Simulation summary

As measured, MoMgO4 (C2/m) has an optical gap of 4.97 eV (the energy at which the edge's Urbach tails converge, from 100 to 500 K, by optical absorption, on a single crystal). With HISS, we obtain for the (010) wolframite-type MoMgO₄ surface (P2/c) (11.4 Å film) a computed smallest valence-to-conduction band gap at the same k-point of 5.052 eV.